compound	space group	functional	cell volume per atom [Å³ per atom]	experiment
NaSnTe2	R-3m	r2SCAN+rVV10	30	-
HfFe4P12	Im-3	r2SCAN	13	-
Sc2Si2O7	P21/c	r2SCAN+rVV10	11	Sc2Si2O7 (C2/m): volume = 11.47 Å³/atom (diffraction)
Li4La3Pt4	Immm	r2SCAN	20	-
TlGa3O6	Cm	HSE06	12	-
BiFeO3	P4mm	r2SCAN+U	13	BiFeO3 (R3c): volume = 12.47 Å³/atom (295 K, diffraction)
CaLaCoPtO6	Pc	r2SCAN	12	-
GaCrVO4Cl	P-1	r2SCAN+U	13	-
Ir2Pt6BeSi3	F-43m, cubic	r2SCAN	15	-
BaMgO2	P3121, trigonal	r2SCAN	17	-
zinc fluoride	Pbcn, orthorhombic	HSE06	12	ZnF2 (P42/mnm): volume = 11.56 Å³/atom (diffraction)
Fe2Pt3	Fdd2	r2SCAN	14	-
NaZn2AlTe4	I-42m, tetragonal	r2SCAN+rVV10	31	-
Be3Si2O7	R32, rhombohedral	r2SCAN	11	-
CaCu4Au	Cmmm, orthorhombic	r2SCAN	16	-
Tl2In10Sn3Te19	C2, monoclinic	r2SCAN+rVV10	36	-
LiNi2O4	Fd-3m	r2SCAN	9	-
YAsO3	P21/c, monoclinic	r2SCAN	14	-
TiTa2O6	P42/mnm, tetragonal	r2SCAN+U	12	-
HfTi2O6	P42/mnm, tetragonal	r2SCAN	11	-
Cu2CdP8	C2/c, monoclinic	r2SCAN+rVV10	18	-
Sc4N3	C2/m, monoclinic	r2SCAN	13	-
LiPb2	P-3m1, trigonal	r2SCAN	27	-
HgCdSe2	P-4m2, tetragonal	r2SCAN+rVV10	29	-
Hf14Zr2C9	R-3m, rhombohedral	r2SCAN	16	-
Ti2Be2C3	P63/mmc, hexagonal	r2SCAN	9	-
Tb4FeCr3O12	P21/c, monoclinic	r2SCAN+rVV10	11	-
CsSi3As3	Pmn21, orthorhombic	r2SCAN+rVV10	27	-
Sc3ZrN4	I4/mmm, tetragonal	r2SCAN	12	-
Ti3N2	Pnma, orthorhombic	r2SCAN	11	-
Y9HgTaMo5O32	P2	PBEsol	12	-
NiZr(BO3)2	R-3, rhombohedral	r2SCAN+U	10	-